First-principles data

At the LDA level, body-centered cubic potassium shows a C44 of 3.07 GPa and an isotropic Poisson ratio (VRH) of 0.352. Experiment gives it a C44 of 1.88 GPa (single crystal) and a Poisson's ratio of 0.35 (bcc).

At the SevenNet-0 (machine-learned potential) level, rhombohedral MgB₂TiO₆ (R-3, rhombohedral) shows a C44 of 51.05 GPa.

According to PET-OMat-S+D3(BJ) (machine-learned potential), hexagonal InTaC₂ (P6₃mc, hexagonal) has a C44 of 31.51 GPa, an isotropic Poisson ratio (VRH) of 0.366, a polycrystalline longitudinal sound velocity of 4.901 km/s, a polycrystalline transverse sound velocity of 2.251 km/s and a θD^el of 304.4 K.

According to PET-OMat-S (machine-learned potential), γ-manganese selenide (remark: not the ground state) has a C44 of 15.38 GPa, an isotropic Poisson ratio (VRH) of 0.341, a polycrystalline longitudinal sound velocity of 4.032 km/s, a polycrystalline transverse sound velocity of 1.978 km/s and a θD^el of 222.8 K. Experiment gives MnSe (cubic, Fm-3m) a Debye temperature of 360 K.

At the PET-OMat-S (machine-learned potential) level, tetragonal HfTi₆N₇ (I4/mmm, tetragonal) shows a C44 of 128.3 GPa, an isotropic Poisson ratio (VRH) of 0.262, a polycrystalline longitudinal sound velocity of 8.388 km/s, a polycrystalline transverse sound velocity of 4.766 km/s and a θD^el of 732.5 K.

According to MACE-MPA-0 (machine-learned potential), Ba2SrZr3O9 (P-3m1) has a C44 of 92.52 GPa, an isotropic Poisson ratio (VRH) of 0.265, a polycrystalline longitudinal sound velocity of 6.822 km/s, a polycrystalline transverse sound velocity of 3.857 km/s and a θD^el of 515.5 K.

According to PET-OMAD-S (machine-learned potential), hexagonal Hf₃Bi₂S₃ (P-62m, hexagonal) has a C44 of 37.67 GPa.

According to Stillinger-Weber (force field), CdHgS2 (P-4m2) (on the lattice of CdHgSe2) has a C44 of 33.82 GPa, an isotropic Poisson ratio (VRH) of 0.237, a polycrystalline longitudinal sound velocity of 3.880 km/s, a polycrystalline transverse sound velocity of 2.279 km/s and a θD^el of 247.9 K.

At the PET-OMat-S+D3(BJ) (machine-learned potential) level, trigonal Cd₃SeTe₂ (P3m1, trigonal) shows a C44 of 10.63 GPa, an isotropic Poisson ratio (VRH) of 0.365, a polycrystalline longitudinal sound velocity of 3.224 km/s, a polycrystalline transverse sound velocity of 1.488 km/s and a θD^el of 156.2 K.

At the PBE level, fcc silver shows a C44 of 41.25 GPa. Experimentally, Ag (Fm-3m) has a C44 of 45.4 GPa (fcc, single crystal, 298 K, adiabatic).

At the PET-MAD-S 1.6 (machine-learned potential) level, trigonal PbGe₂Se₃ (P-3m1, trigonal) shows a C44 of 48.09 GPa, an isotropic Poisson ratio (VRH) of 0.257, a polycrystalline longitudinal sound velocity of 3.865 km/s, a polycrystalline transverse sound velocity of 2.211 km/s and a θD^el of 250.9 K.

At the PET-OMat-S (machine-learned potential) level, rhombohedral Hf₅SiN₈ (R-3m, rhombohedral) shows a C44 of 62.87 GPa, an isotropic Poisson ratio (VRH) of 0.312, a polycrystalline longitudinal sound velocity of 5.776 km/s, a polycrystalline transverse sound velocity of 3.018 km/s and a θD^el of 432.9 K.